DFT results

| Formula | Space group | Case | Method | Volume [Å³/atom] | experimental value |
|---|---|---|---|---|---|
| B20 nickel monosilicide | P2₁3, No. 198 | +1.2% [001] uniaxial strain | PBEsol | 11.2 | unstrained NiSi (Pnma): volume = 12.10 Å³/atom (diffraction) |
| zinc(II) sulfide | P6₂22, No. 180 | - | HSE06+D3(BJ) | 17.3 | ZnS (16-layer polytype, P63mc): volume = 19.78 Å³/atom (diffraction) |
| ScAgTe₂ | P4̄m2, No. 115 | - | PBEsol | 32.7 | - |
| calcia | - | +2% equibiaxial strain in (110) | BLYP+D3 | 14.2 | unstrained CaO (Fm-3m): volume = 13.94 Å³/atom (298 K, diffraction) |
| iron mononitride | I4/mmm, No. 139 | - | PBEsol | 8.1 | FeN (F-43m): volume = 9.99 Å³/atom (diffraction) |
| Hf2SiN4 | P-3m1 | - | SevenNet-0 (machine-learned potential) | 13.3 | - |
| Nb₃Zr₃N₄ | R32, No. 155 | - | PET-OMAD-S (machine-learned potential) | 13.1 | - |
| Au₄S₄I₃Br | P1, No. 1 | - | optB88-vdW | 28.6 | - |
| Zn₂Cd₂STe₂Se | Pm, No. 6 | - | PET-MAD-S 1.6 (machine-learned potential) | 27.7 | - |
| Al₁₀NbW | P312, No. 149 | - | SG4 | 15.6 | - |
| Ga₂Cd₃ | P3̄m1, No. 164 | - | HISS+SOC | 22.6 | - |
| YCaAgF₆ | P3, No. 143 | - | HSE06 | 12.9 | - |
| AgTiHf | P4/nmm, No. 129 | - | MACE-MPA-0 (machine-learned potential) | 18.8 | - |
| Zn₂CuTa | P4mm, No. 99 | - | LDA | 13.6 | - |
| Bi4SOSe2Cl4 | Cm | - | LDA | 25.2 | - |
| Sn2Sb2Te3Se2 | Cm | - | MACE-MPA-0 (machine-learned potential) | 32.9 | - |
| Pb₄CdMgS₂Se₄ | Cm, No. 8 | - | r2SCAN | 28.0 | - |
| La2InCuSi2 | P-6m2 | - | PBEsol | 22.7 | - |
| A15 PtCr₃ | Pm3̄n, No. 223 | under an applied pressure of 1.5 GPa | MS-B86bl | 12.2 | PtCr3 (Pm-3n) at ambient pressure: volume = 13.03 Å³/atom (diffraction) |
| CdSrO₂ | R3̄m, No. 166 | - | PET-OMat-S (machine-learned potential) | 15.4 | - |
| SnHgPb₂Se₄ | P2/m, No. 10 | - | r2SCAN+rVV10 | 26.9 | - |
| ferrous sulfide | P4/nmm, No. 129 | -1% [100] uniaxial strain | HSE06+D3(BJ) | 14.7 | unstrained FeS (P4/nmm): volume = 17.03 Å³/atom (298 K, diffraction) |
| Ba₅Sb₄O₁₅ | P3̄m1, No. 164 | - | r2SCAN | 14.4 | - |
| GaS | Pnnm | +2% uniaxial strain along [100] | PBEsol | 22.2 | unstrained GaS (P63/mmc): volume = 21.57 Å³/atom (diffraction) |
| Ag₂Y₃Sc | P4/mmm, No. 123 | - | MACE-MPA-0 (machine-learned potential) | 25.8 | - |
| gray arsenic | - | -3% [112̄0] uniaxial strain | LDA | 20.2 | unstrained As (R-3m): volume = 21.30 Å³/atom (4 K, diffraction) |
| Pd₂ScSb | I4/mmm, No. 139 | - | r2SCAN | 17.7 | - |
| TiGe2C3 | P63mc | - | r2SCAN | 12.4 | - |
| PbSnSrRb₂Se₄ | Cm, No. 8 | - | r2SCAN | 34.3 | - |
| AlCdAsS | R3m, No. 160 | - | HSE06 | 23.9 | - |
| TiSO | P2₁2₁2, No. 18 | - | r2SCAN+rVV10 | 13.9 | - |
| Sn₅Ge₃ | P1, No. 1 | - | MACE-MPA-0 (machine-learned potential) | 28.2 | - |